Within r2SCAN+D3(BJ), an isolated sheet of InGa3Se3S [Pm, monoclinic] (1 layer) is found to have a formation energy of -0.6 eV per atom.
Experiment gives K2TeBr6 (P21/c) an optical gap of 2.17 eV (optical). Within PBEsol, K2TeBr6 [P21/c] is found to have a calculated widest gap near the Fermi level of 2.146 eV and a calculated gap between filled and empty levels of 2.146 eV.
A (100)-oriented surface of La4Sn2O [I4/mmm, tetragonal] (12.1 Å film) was studied in r2SCAN+D3(BJ)-ATM, where its density of states within about 0.2 eV of the Fermi level equals 1.067 states/eV per atom.
Within r²SCAN, C15 ZrCo2 is found to have a density of states within about 0.4 eV of the Fermi level of 1.201 states/eV per atom.
MnCoFe6Pd2Ni2 [Pm] was studied in OFR2, where its magnetic moment equals 1.9 μB per atom.
Within HSE06, a neutral missing arsenic atom (site 2 of 3) in In4PAs3 [Pmn21, orthorhombic] (32-atom cell) is found to have a calculated widest gap near the Fermi level of 0.330 eV and a calculated gap between filled and empty levels of 0.000 eV.
Cd substituting for Ag in Au3Ag2Sn2 [C2/m] (1 in 8) was studied in r²SCAN, where its density of states within about 0.4 eV of the Fermi level equals 0.312 states/eV per atom.
LaPd2O4 [I41/a, tetragonal] was studied in r²SCAN, where its lattice constant a equals 5.931 Å and its lattice constant c equals 10.31 Å.
Within HISS+SOC, a (100)-oriented surface of Zr2AuAl2 [P4/mbm, tetragonal] (16.4 Å film) is found to have a calculated band gap of 0.0 eV.
Within HSEsol, a (001)-oriented surface of Mn4CuS8 [F-43m, cubic] (9.2 Å film) (remark: not the ground state) is found to have a calculated band gap of 0.0 eV.
Within HSE06, a (001)-oriented surface of CuBiO3 [P21/c, monoclinic] (16.7 Å film) is found to have a mean distance to the nearest neighbour of 1.879 Å, a distance between the film's outermost nuclei of 15.60 Å and a shortest distance between two atoms of 1.781 Å.
Platinum-site lead (next to 4 Co, 4 Ni and 4 Pt) in CoPt2Ni2 [I4mm, tetragonal] (1 in 10) was studied in SOGGA11 (remark: doubtful: it includes the strain energy of another functional's geometry), where its substitution energy equals 0.8 eV.